First-principles data

compound  space group  system  theory  remark  result  observed
Pb₄CdS₅  I4/m  (001)-oriented surface, slab thickness = 5.9 Å  TM  -  calculated smallest direct gap 1.923 eV  -
tellurium dioxide  Ima2  (010)-oriented surface, slab thickness = 13.1 Å  DFT-PBEsol  -  calculated smallest direct gap 2.357 eV  bulk TeO2 (alpha-TeO2 (paratellurite), P41212): smallest direct gap = 3.79 eV (powder, diffuse reflectance spectroscopy)
AlBP2  Pmn21  (100) surface, 5.2 Å film  DFT-r2SCAN  -  calculated smallest direct gap 0.957 eV  -
RhAsS  P2₁3  (001)-oriented surface, slab thickness = 5.8 Å  DFT-PBEsol  -  calculated smallest direct gap 0.353 eV  -
Sn₃Ge₂Si  I4̄m2  (100)-oriented surface, hydrogen-terminated film, 4.3 Å thick  HSEsol  -  calculated smallest direct gap 2.271 eV  -
Rb₂MgCl₂I₂  I4/mmm  -  mBEEF  -  calculated smallest direct gap 4.471 eV  -
lithium azide (LiN₃)  -  (010)-oriented surface, slab thickness = 11.5 Å  DFT-HSE06  -  calculated smallest direct gap 5.153 eV  -
AlSiCN  P3m1  (11-20) surface, 10.8 Å film  DFT-HSE06  -  calculated smallest direct gap 3.161 eV  -
Cu₂SiS₃  Cmc2₁  (110)-oriented surface, slab thickness = 10.9 Å  DFT-HSE06  -  calculated smallest direct gap 2.853 eV  bulk Cu2SiS3 (Cc): band gap = 2.56 eV (powder)
ZrSn₂S₄Se₂  C2/m  2D slab, layer count 1  HSE06+D3  -  calculated smallest direct gap 1.950 eV  -
MgMn2O8  P-3m1  sheet, 1 layer  LDA+U  -  calculated smallest direct gap 1.978 eV  -
Cs₂Te₃  Cmc2₁  (110)-oriented surface, slab thickness = 20.6 Å  DFT-r2SCAN  -  calculated smallest direct gap 0.931 eV  -
MgZn₃S₃Se  P3m1  (112̄0)-oriented surface, slab thickness = 7.8 Å  DFT-PBEsol  -  calculated smallest direct gap 2.537 eV  -
MgCu₂SiSe₄  I4̄2m  (100)-oriented surface, slab thickness = 5.7 Å  DFT-PBEsol  doubtful: the cells may differ in a second way, such as a distortion that only some of them made, so their differences needn't come from the stated change  calculated smallest direct gap 2.250 eV  -
BaBi2O6  Fddd  (010) surface, 4.0 Å film  r2SCAN+rVV10  -  calculated smallest direct gap 1.889 eV  bulk BaBi2O6 (P-31m): optical gap = 1.93 eV (diffuse reflectance)
Cs₂SCl₄Br₂  I4/mmm  (101)-oriented surface, slab thickness = 11.9 Å  TASK  -  calculated smallest direct gap 2.723 eV  -
CdSn₄Te₅  I4  (100)-oriented surface, slab thickness = 9.8 Å  DFT-HSE06  -  calculated smallest direct gap 0.965 eV  -
Sb₂SSe₂  R3m  2D slab, 3-layer-thick film  TASK  -  calculated smallest direct gap 0.512 eV  Sb2SSe2 (alloy, Pnma): band gap = 1.25 eV (nanostructure, optical absorption)
Sr4CaS5  I4/mmm  (100) surface, 4.2 Å film  HISS  -  calculated smallest direct gap 3.941 eV  -
gamma-PdCl2  P21/c  -  DFT-HSE06  -  calculated smallest direct gap 2.389 eV; hole mass (harmonic mean over directions) 1.528 m_e  -
InGaBP₃  Cm  (010)-oriented surface, slab thickness = 7.3 Å  DFT (LDA)  -  calculated smallest direct gap 0.683 eV  -
ZrSn₃S₇Se  Pm  2D slab, 2-layer-thick film  r2SCAN+D3(BJ)  -  calculated smallest direct gap 1.141 eV  -
LaAgF₄  P4/mmm  (101)-oriented surface, slab thickness = 13.2 Å  DFT-HSE06  -  calculated smallest direct gap 4.907 eV  -
Ag2GeSTe2  Cmc21  (100) surface, 6.5 Å film  DFT-r2SCAN  -  calculated smallest direct gap 1.193 eV  -
TlNbOBr₄  C2  2D slab, 2-layer-thick film  DFT (LDA)  -  calculated smallest direct gap 1.407 eV  -
SrBiO₂Br  P2₁/m  (010)-oriented surface, slab thickness = 8.5 Å  HSE12  -  calculated smallest direct gap 4.615 eV  -
Mg₂Zn₃Se₄Te  R3m  (112̄0)-oriented surface, slab thickness = 8.2 Å  DFT-r2SCAN  -  calculated smallest direct gap 2.606 eV  -
BeZnS₂  Pmn2₁  (100)-oriented surface, slab thickness = 10.8 Å  DFT-r2SCAN  -  calculated smallest direct gap 3.569 eV  -
HgP₂  P4₃2₁2  (001)-oriented surface, slab thickness = 19.6 Å  DFT-HSE06  -  calculated smallest direct gap 2.131 eV  -
AuCuGa₂O₄  P6̄m2  (112̄0)-oriented surface, slab thickness = 4.5 Å  HISS+SOC  -  calculated smallest direct gap 1.954 eV  -
CaHOF  Pmn2₁  -  DFT (LDA)  -  calculated smallest direct gap 4.805 eV  -
wolframite-type gallium niobate  -  (001)-oriented surface, slab thickness = 7.4 Å  DFT-HSE06  -  calculated smallest direct gap 4.269 eV  -